| crystal | symmetry | case | method | remark | result | experimental value |
|---|---|---|---|---|---|---|
| monoclinic AlPS₂Te₂ | C2 | +3% equibiaxial strain in (001) | PET-OMAD-S+D3(BJ) (machine-learned potential) | without LO-TO splitting | highest-frequency Γ mode without LO–TO splitting 505 cm⁻¹ | - |
| cubic cesium magnesium fluoride (CsMgF₃) | Pm-3m | - | WC | - | calculated minimum vertical band gap 6.895 eV | - |
| orthorhombic PbMgF₄ | Pmn2₁ | - | rev-vdW-DF2 | doubtful | effective mass of electrons 1.60 m0 | - |
| cubic carbon (C) | Fd-3m | -1.5% equibiaxial strain in (111) | AIREBO (force field) | - | V/N 5.5 Å³/atom | unstrained C (Fd-3m): volume 5.67 Å³/atom (313 K, diffraction) |
| orthorhombic In₂Sr₄PN | Amm2 | ε_[100] = -1%, uniaxial | r²SCAN | doubtful: the average over energy may be far from the value at the Fermi level itself, and can even change the other way | density of states within about 0.2 eV of the Fermi energy 0.456 states/eV per atom | - |
| RuIrCu6Al8 | Cmmm | +0.5% uniaxial strain along [100] | PBE | - | V/N 13.5 Å³/atom | - |
| hexagonal Tl₃I₂Br | P-6m2 | - | PBEsol | - | mh* (harmonic average over directions) 0.288 m0 | - |
| hexagonal gallium nitride (GaN) | P6₃/mmc | - | rev-vdW-DF2 | - | V/N 15.8 Å³/atom | GaN (P63mc): volume 11.52 Å³/atom (diffraction) |
| ZrIrSi2 | Pmn21 | on the lattice of TiIrSi2 | r²SCAN | - | density of states within about 0.2 eV of the Fermi energy 0.398 states/eV per atom | - |
| rhombohedral ordered W₀.₅Mo₀.₅S₂ | R3m | +2.4% equibiaxial strain in (0001) | LDA | - | mh* (harmonic average over directions) 0.539 m0 | - |
| hexagonal beryllium (Be) | P6₃/mmc | - | rSCAN | - | V/N 8.0 Å³/atom | volume 8.11 Å³/atom (diffraction) |
| cubic ordered Sc₀.₂₅In₀.₇₅N | Pm-3m | ε_[111] = -1.2%, uniaxial | PW91 | doubtful: the gap is so narrow that the bands may be crossed or inverted | calculated VBM–CBM gap 0.02 eV | - |
| tetragonal ordered Ga₀.₂₅Al₀.₇₅N | P-4m2 | -1.2% equibiaxial strain in (110) | r²SCAN | - | V/N 10.5 Å³/atom | - |
| orthorhombic Pt₃Ta | Pmmn | -3% equibiaxial strain in (001) | EAM (force field) | - | V/N 16.0 Å³/atom | unstrained Pt3Ta (Pmmn): volume 15.39 Å³/atom (diffraction) |
| tetragonal CoRuSi₂ | P4/mmm | - | PBE | - | min. optical phonon freq. at Γ (imag. as negative) 122.7 cm⁻¹ | - |
| zinc blende indium phosphide | F-43m | +1% equibiaxial strain in (001) | rev-vdW-DF2 | without LO-TO splitting | highest-frequency Γ mode without LO–TO splitting 286 cm⁻¹ | unstrained InP (zinc blende (B3), F-43m): highest zone-centre phonon 306.9 cm⁻¹ (confocal micro-Raman) |
| zinc blende mercury sulfide | - | in the unit cell of CdS | PBEsol+U | without LO-TO splitting | highest-frequency Γ mode without LO–TO splitting 178 cm⁻¹ | HgS (F-43m): highest zone-centre phonon 177 cm⁻¹ (film, optical spectra) |
| rhombohedral tin telluride (SnTe) | R3m | - | PET-OMAD-S (machine-learned potential) | - | V/N 31.0 Å³/atom | SnTe (Fm-3m): volume 31.11 Å³/atom (diffraction) |
| orthorhombic Al₃Cu₃Co | Imm2 | +1.5% equibiaxial strain in (100) | PBEsol | - | unit-cell parameter a 2.738 Å; b lattice parameter 3.472 Å; unit cell dimension c 18.48 Å; density 6.249 g cm⁻³; mean nearest-neighbour (NN) spacing 2.493 Å; shortest Co nearest-neighbour distance 2.418 Å | - |
| tetragonal ordered CdS₀.₅Se₀.₅ | P-4m2 | - | GW (G₀W₀@PBE) | - | calculated VBM–CBM gap 1.57 eV | - |
| orthorhombic Ni₃Nb | Pmmn | -1.2% equibiaxial strain in (010) | r²SCAN | - | unit-cell parameter a 4.166 Å; b lattice parameter 5.114 Å; unit cell dimension c 4.456 Å; density 9.409 g cm⁻³; mean nearest-neighbour (NN) spacing 2.494 Å; shortest Ni nearest-neighbour distance 2.478 Å | Ni3Nb (Pmmn): a = 4.25, b = 5.11, c = 4.54 Å (diffraction, on the paper's own axes) |
| cubic cuprous oxide (Cu₂O) | Pn-3m | -1.5% equibiaxial strain in (001) | PBEsol | - | V/N 12.6 Å³/atom | unstrained Cu2O (Pn-3m): volume 12.97 Å³/atom (diffraction) |
| trigonal ordered W₀.₅Mo₀.₅Se₀.₅S₀.₅Te | P3m1 | ε_[11-20] = -1.6%, uniaxial | rev-vdW-DF2 | - | calculated VBM–CBM gap 0.53 eV | - |
| orthorhombic SnAg₂Au₂Sb | Pmm2 | - | PBEsol | - | V/N 22.1 Å³/atom | - |